Computed values

La5InTe8 in I-4 by r2SCAN+rVV10 -> ΔEf -1.71 eV per atom
Cs2Cu2PaSe4 in C2/m by r2SCAN+rVV10 -> hole effective mass along b 31 m₀
RaAgF4 in I4/mcm by DFT-r2SCAN -> total magnetic moment per atom 0.00 μB/atom
MgPa2O6 in Pnnm by DFT-r2SCAN -> convex hull distance ΔE_hull 78 meV atom⁻¹, cohesive energy (E_coh) 7.09 eV per atom, density 7.17 g/cm3, formation energy with SOC -3.614 eV per atom
Y3O4Br in Cmcm by DFT-r2SCAN -> B/G 2.83, longitudinal speed of sound 5.79 km/s, speed of sound (transverse waves) 2.84 km/s, average sound speed v_avg 3.19 km/s, θD 367 K, κL,min 0.95 W m-1 K-1
AgAuSe4 in P21/m by r2SCAN+rVV10 -> Ag 4d PDOS at EF (states/eV/Ag atom) 0.005, Au 5d PDOS at EF (states/eV/Au atom) 0.005, Se 4p PDOS at EF (states/eV/Se atom) 0.011
PaCr2B6 in Immm by DFT-r2SCAN -> closest B–B contact distance 1.73 Å, NN Cr–B separation 2.09 Å, NN Pa–B separation 2.76 Å
CrN in Pmmn by DFT-r2SCAN -> logarithmic volume derivative of the magnetic moment 1.41, bulk modulus B 139 GPa; vs experiment: CrN (Pnma): bulk modulus = 243 GPa (zero-pressure modulus from compression)